Calculated properties

| Crystal | Space group | Case | observed | Method | Result |
|---|---|---|---|---|---|
| (1 1 0)-oriented zinc-blende ZnPo surface | - | slab thickness = 15.5 Å | - | HSE | calculated lowest direct band-gap energy E$_{dir}$ 1.123 eV |
| (0001)-oriented hexagonal AcAt$_{3}$ surface | No. 176 | slab thickness = 12.3 Å | - | GGA-PBEsol | calculated lowest direct band-gap energy E$_{dir}$ 2.343 eV |
| (1 0 0)-oriented orthorhombic Pb$_{2}$SeTe surface | No. 59 | slab thickness = 4.4 Å | bulk PbSe0.5Te0.5 (alloy, Fm-3m): band gap = 0.3 eV (300 K, optical gap) | GGA-PBEsol | calculated lowest direct band-gap energy E$_{dir}$ 1.191 eV |
| (0 1 0)-oriented orthorhombic Ag$_{2}$SnSe$_{2}$Te surface | No. 36 | slab thickness = 11.3 Å | - | HISS | calculated lowest direct band-gap energy E$_{dir}$ 1.743 eV |
| CdSe | P42/mnm | (001) surface, 8.6 Å film | bulk CdSe (P63mc): band gap = 1.74 eV (300 K) | HSE | calculated lowest direct band-gap energy E$_{dir}$ 2.382 eV |
| rhombohedral MgI$_{2}$ | No. 166 | sheet, 3L | - | HISS | calculated lowest direct band-gap energy E$_{dir}$ 5.430 eV |
| HgGeS | - | (11-20) film, t ≈ 9 Å, outermost Ge atoms replaced with Pb | - | SOGGA | calculated lowest direct band-gap energy E$_{dir}$ 0.932 eV |
| Rb2AgCl7 | C2/m | - | - | HISS | calculated lowest direct band-gap energy E$_{dir}$ 2.393 eV |
| rhombohedral Pb$_{2}$Sn$_{2}$SeTe$_{3}$ | No. 166 | - | - | HSE12 | calculated lowest direct band-gap energy E$_{dir}$ 0.544 eV |
| (1 0 1)-oriented tetragonal NaAlH$_{4}$ surface | - | slab thickness = 13.5 Å | - | HISS | calculated lowest direct band-gap energy E$_{dir}$ 6.141 eV |
| orthorhombic ZrSnS$_{3}$Se | No. 31 | sheet, 5L | - | HSE06+D3 | calculated lowest direct band-gap energy E$_{dir}$ 1.404 eV |
| rhombohedral CsLuTe$_{2}$ | No. 166 | - | - | GGA-PBEsol | calculated lowest direct band-gap energy E$_{dir}$ 1.777 eV |
| MgAcReO6 | P312 | (11-20) surface, 5.2 Å film | - | HSE | calculated lowest direct band-gap energy E$_{dir}$ 2.854 eV |
| rhombohedral CsAuF$_{6}$ | No. 166 | - | - | TM | calculated lowest direct band-gap energy E$_{dir}$ 2.783 eV |
| (1 0 0)-oriented orthorhombic Mg$_{2}$ZnS$_{2}$Se surface | No. 36 | slab thickness = 17.9 Å | - | HSE | calculated lowest direct band-gap energy E$_{dir}$ 3.809 eV |
| (10$\bar{1}$0)-oriented trigonal GaAl$_{2}$N$_{3}$ surface | No. 157 | slab thickness = 14.1 Å | GaAl2N3 (alloy, P63mc): band gap = 4.87 eV (film, optical transmittance and reflectance) | HSE | calculated lowest direct band-gap energy E$_{dir}$ 3.975 eV |
| (11$\bar{2}$0)-oriented hexagonal FrLuS$_{2}$ surface | No. 194 | slab thickness = 7.9 Å | - | HSE12 | calculated lowest direct band-gap energy E$_{dir}$ 3.441 eV |
| rhombohedral ScBr$_{3}$ | No. 148 | sheet, 2L | bulk ScBr3 (R-3): optical gap = 3.5 eV (p to d band edge, approximate, optical absorption) | HSE12 | calculated lowest direct band-gap energy E$_{dir}$ 4.859 eV |
| (1 0 0)-oriented monoclinic Cu$_{2}$InGaSe$_{2}$Te$_{2}$ surface | No. 5 | slab thickness = 5.9 Å | - | HISS+SOC | calculated lowest direct band-gap energy E$_{dir}$ 1.940 eV |
| (10$\bar{1}$0)-oriented trigonal SiSn surface | No. 164 | 11.0-Å-thick slab passivated with hydrogen | - | HSE | calculated lowest direct band-gap energy E$_{dir}$ 1.426 eV; surface energy referenced to the bulk and molecular H$_{2}$ 0.236 J/m2 |
| W2S3Te | C2/m | sheet, 1 layer | - | HSE06+D3(BJ) | calculated lowest direct band-gap energy E$_{dir}$ 2.083 eV |
| Sn2TeS6 | P-31m | sheet, 2 layers | - | LDA | calculated lowest direct band-gap energy E$_{dir}$ 1.623 eV |
| RbSr2BiO5 | Immm | (100) surface, 6.3 Å film | - | HISS+SOC | calculated lowest direct band-gap energy E$_{dir}$ 3.310 eV |
| tetragonal AgGaS$_{2}$ | - | - | band gap = 2.75 eV (298 K) | HSE06@PBE | calculated lowest direct band-gap energy E$_{dir}$ 2.168 eV |
| Ba2MgSO6 | Fm-3m | (110) surface, 8.2 Å film | - | HSE06@PBE | calculated lowest direct band-gap energy E$_{dir}$ 2.888 eV |
| (1 1 0)-oriented tetragonal ScAlN$_{2}$ surface | No. 129 | slab thickness = 10.8 Å | - | HSEsol | calculated lowest direct band-gap energy E$_{dir}$ 1.851 eV |
| orthorhombic In$_{4}$GaP$_{4}$Sb | No. 44 | - | - | HSE | calculated lowest direct band-gap energy E$_{dir}$ 0.756 eV |
| BaGeOsO6 | P312 | (11-20) surface, 5.2 Å film | - | HSE | calculated lowest direct band-gap energy E$_{dir}$ 3.493 eV |
| monoclinic B$_{3}$PAsSb | No. 8 | - | - | HISS+SOC | calculated lowest direct band-gap energy E$_{dir}$ 1.985 eV |
| (1 1 0)-oriented monoclinic AlBiS$_{2}$ surface | No. 13 | slab thickness = 9.6 Å | - | TASK | calculated lowest direct band-gap energy E$_{dir}$ 1.522 eV |
| AuSn4Sb3 | Pmn21 | (110) surface, 12.0 Å film | - | rMS-RPBEl | calculated lowest direct band-gap energy E$_{dir}$ 0.345 eV |
| orthorhombic MgZn$_{2}$S$_{3}$ | No. 36 | - | - | HSE | calculated lowest direct band-gap energy E$_{dir}$ 3.774 eV |